crystal & symmetry & system & method & remark & result & expt. \\
\hline
ordered BaSi0.25Ge0.75N2 & P-4 & - & DD-r2SCANH & - & calculated minimum direct band gap 4.278 eV & - \\
antiperovskite Sr3SnO & Pm-3m & - & DFT-HSE06 & - & calculated minimum direct band gap 0.218 eV & - \\
PbZn5Se4Te2 & P3m1 & - & DFT-HSE06 & - & calculated minimum direct band gap 1.123 eV & - \\
KRbSn2O3 & R-3m & - & DD-PBE0 & - & calculated minimum direct band gap 2.060 eV; median photon energy of the optical transitions 5.836 eV & - \\
ordered KSnAs0.5Sb0.25P0.25 & Cm & - & DFT (LDA) & - & calculated minimum direct band gap 0.492 eV & - \\
C5H10N2O6 & P2_1 & under an applied pressure of 6 GPa & DFT (LDA) & - & calculated minimum direct band gap 4.566 eV & - \\
C12H12N2S2 & P-1 & under an applied pressure of 3 GPa & HSE06+D3 & - & calculated minimum direct band gap 3.425 eV; directional harmonic mean hole mass ⟨1/m_h*⟩⁻¹ 1.497 mₑ & - \\
orthorhombic GeS & Pnma & +5.4% shear strain between [010] and [001] & DFT-r2SCAN & - & calculated minimum direct band gap 1.242 eV & unstrained GeS (Pnma): smallest direct gap 1.7 eV (single crystal, 20 K, photoreflectance) \\
ordered W0.5Mo0.5S1.5Se0.5 & - & two-dimensional structure, uniaxial strain ε_yy = -1%, y in-plane and ⊥ shortest lattice vector & HISS & - & calculated minimum direct band gap 2.281 eV; directional harmonic mean hole mass ⟨1/m_h*⟩⁻¹ 0.407 mₑ; strain energy E_s 1.387 meV atom⁻¹; uniaxial stress (tension positive) -1.543 N/m & - \\
Cu2ZnGeSTe3 & Cm & - & DFT-HSE06 & doubtful & calculated minimum direct band gap 0.673 eV & - \\
C18H10Cl2O2S2 & P-1 & -0.75% uniaxial strain parallel to [100] & DD-PBE0 & - & calculated minimum direct band gap 2.922 eV & unstrained C18H10Cl2O2S2 (P-1): optical gap 2.08 eV (295 K, optical spectroscopy) \\
C2H3AuClN & P2_1/m & under an applied pressure of 0.5 GPa & LMBJ & - & calculated minimum direct band gap 3.940 eV & - \\
ordered Ba0.25Ca0.75S & Cmmm & - & DFT-HSE06 & - & calculated minimum direct band gap 3.239 eV & - \\
P3Cl14Br & I4/m & - & DFT-PBEsol & - & calculated minimum direct band gap 2.023 eV & - \\
HgAlSbSe & R3m & - & DFT-HSE06 & - & calculated minimum direct band gap 0.534 eV; directional harmonic mean hole mass ⟨1/m_h*⟩⁻¹ 0.161 mₑ & - \\
BaBi2Al2O7 & R32 & - & M06-2X & - & calculated minimum direct band gap 7.566 eV & - \\